DFT results

brannerite-type O6V2Zn (space group C2/m) by HSE06 → calculated band gap E_g 3.67 eV [experimental value: band gap 2.09 eV (powder, diffuse reflectance)]
Al2TeSe2 (space group I41md) by r²SCAN+rVV10 → calculated band gap E_g 2.87 eV
LaN2Th (space group R-3m) by PBE → calculated band gap E_g 0.00 eV
GaY (space group Pm-3m) by r²SCAN → calculated band gap E_g 0.00 eV
N2SnSr (space group R-3m) by r²SCAN → calculated band gap E_g 1.52 eV
α-NaAlO2 (space group R-3m) by evGW0 → calculated band gap E_g 8.85 eV
Cl6LiNb (space group R-3) by HSE06 → calculated band gap E_g 3.13 eV
AsPPd (space group P213) by r²SCAN → calculated band gap E_g 0.00 eV [experimental value: AsPPd (phase not stated): band gap 0.45 eV]
O6SbSr2Y (space group C2/m) by HSE06 → calculated band gap E_g 5.69 eV
As4XeKrO6 (space group P1) by HSE06 → calculated band gap E_g 5.57 eV
CoHPaSi3 (space group I4mm) by r²SCAN → calculated band gap E_g 0.00 eV
Cs2F4Mg (space group I4/mmm) by GW (G0W0@r²SCAN) → calculated band gap E_g 10.36 eV